Computed values

optPBE-vdW run on N3Ti2Zr in P-3m1, phosphorus substituting for nitrogen (site 2 of 4), 1 in 24 finished: average DOS within approximately ±0.4 eV of the Fermi level = 0.403 states/eV per atom
HISS+SOC run on HfIrSn, thin (110)-oriented layer, about 9 Å thick, with Pt for the outermost Ir finished: theoretical energy band gap = 0.00 eV
r²SCAN run on Sr2MnFeO6 in P4/mmm, neutral O vacancy (next to 1 Fe and 1 Mn), 40-atom cell finished: average DOS within approximately ±0.4 eV of the Fermi level = 0.080 states/eV per atom, spin polarization around the Fermi energy = 66.16 %, cell spin magnetic moment = 29.99 μ_B, max. atomic spin moment ms = 3.698 μ_B
rVV10 run on 1T-silicon ditelluride, arsenic substituting for tellurium, 1 in 36 finished: substitutional energy = 0.46 eV
r²SCAN run on B19 MoRh(001) slab, 14.3 Å film finished: surface energy γ = 2.30 J/m2
TPSS run on Cs4PdPtTe4 in C2/m finished: theoretical energy band gap = 0.77 eV
r2SCAN+SOC run on Ga4HgSb4Se in Cm, tin substituting for antimony (site 4 of 4), 1 in 12 (remark: doubtful: it includes the strain energy of another functional's geometry) finished: substitutional energy = 0.74 eV
r²SCAN run on zinc carbodiimide (ZnCN2) in I-42d, (110) slab, 15.5 Å film finished: VBM depth below vacuum = 6.30 eV
r2SCAN+rVV10 run on ST12 elemental silicon finished: strong optical absorption onset E_onset at 10 μm⁻¹ = 2.054 eV, reflectance (589 nm) = 53.95 %, RI at 589 nm = 6.471, k (589 nm) = 0.633, RI at 193 nm = 0.910, k (193 nm) = 2.822; vs observed: Si (Fd-3m): refractive index = 3.4178 (at 10500 nm, 299 K)
HSE06 run on NiPt3, thin (100)-oriented layer, about 8 Å thick, with Co for the outermost Ni finished: magnetization M = 0.66 Bohr magnetons per atom
vdW-DF run on Cu2La3Ni7 in C2/m, silver substituting for nickel (6-fold site), 1 in 21 (remark: doubtful: it includes the strain energy of another functional's geometry) finished: substitutional energy = 0.67 eV
HSE06 run on AgBr3 in R-3m finished: theoretical minimum direct energy gap = 1.559 eV
HSEsol+SOC run on hafnium(IV) oxide (HfO2) in Pbcn, (001) slab, 10.4 Å film (remark: doubtful: it includes the strain energy of another functional's geometry) finished: surface energy γ = 1.74 J/m2
PET-MAD-S 1.6 (machine-learned potential) run on PdAu4In in C2/m (remark: without LO-TO splitting) finished: maximum zone-center phonon frequency (no LO-TO splitting) = 144 cm^-1
HSE06 run on Mg4MnPd5(110) slab in P4/mmm, 8.5 Å film (remark: not the ground state) finished: magnetization M = 0.49 Bohr magnetons per atom
HSE06 run on trigonal Cl6InNa3, bromine substituting for chlorine, 1 in 24 finished: substitutional energy = 0.39 eV
PET-OMat-S (machine-learned potential) run on Cd2Mg3O8Zn3 in Cm, neutral zinc vacancy (site 3 of 3), 32-atom cell, from the pure elements finished: formation energy = 5.71 eV
TM run on HfIr2Sc(110) slab in P4/mmm, 4.4 Å film (remark: doubtful: it includes the strain energy of another functional's geometry) finished: surface energy γ = 2.14 J/m2
r²SCAN run on HfIrGa5 in P4/mmm, Ge substituting for Ga (12-fold site), 10% Ge finished: unit-cell parameter a = 4.254 Å, unit-cell parameter c = 6.566 Å, mean dopant-site bond length (CN = 12) = 2.924 Å, ΔV/V (per-atom volumes) = 0.736 %
SevenNet-0 (machine-learned potential) run on CdZn3Se2Te2 in P3m1, (11-20) surface, 8.4 Å film finished: surface energy γ = 0.13 J/m2
HSE06 run on Cd2S3Se2Zn3 in Cm, neutral sulfur vacancy (next to 4 Zn), 30-atom cell, from the pure elements finished: formation energy = 3.95 eV
PET-MAD-S 1.6 (machine-learned potential) run on Ge8SSe5Sn2Te4 in Amm2 finished: ΔHf = -0.13 eV/atom
r²SCAN run on Al3InN4 in R3m finished: volume per atom = 11.6 Å3/atom
HSE06 run on AlHfPt(10-10) slab in P-62m, 6.1 Å film (remark: doubtful: it includes the strain energy of another functional's geometry) finished: surface energy γ = 2.30 J/m2
HSE06 run on MgCd3Zn2O6 in Cm, Ni substituting for Zn (site 1 of 2), 1 in 4 finished: theoretical width of the largest electronic gap close to EF = 1.402 eV, theoretical E_LUMO − E_HOMO = 1.402 eV, cell spin magnetic moment = 2 μ_B, max. atomic spin moment ms = 1.707 μ_B
r2SCAN+SOC run on Ag8Y(101) slab in I4/mmm, 7.6 Å film (remark: doubtful) finished: average DOS within approximately ±0.2 eV of the Fermi level = 0.489 states/eV per atom
r²SCAN run on La2Sc2BiSb in I4mm, (100) surface, 6.8 Å film finished: surface energy γ = 0.99 J/m2
N12 run on TaW2(001) slab in C2/m, 12.1 Å film finished: WF = 3.49 eV
r²SCAN run on Co2Fe3Mn2(110) slab in C2/m, 3.8 Å film finished: average DOS within approximately ±0.2 eV of the Fermi level = 0.723 states/eV per atom, spin polarization around the Fermi energy = -57.47 %, max. atomic spin moment ms = 3.923 μ_B
GGA-PBEsol run on O3RhSm(100) slab in Pnma, 11.4 Å film finished: max. atomic spin moment ms = 5.016 μ_B
GGA-PBEsol run on Pd8Ge in I4/mmm, neutral Pd vacancy (next to 2 Ge and 10 Pd), 27-atom cell, Pd-rich finished: formation energy = 1.01 eV
HSE06 run on CGe9 in Cm, neutral native germanium interstitial, 30-atom cell, Ge-rich (remark: doubtful: it includes the strain energy of another functional's geometry) finished: formation energy = 1.92 eV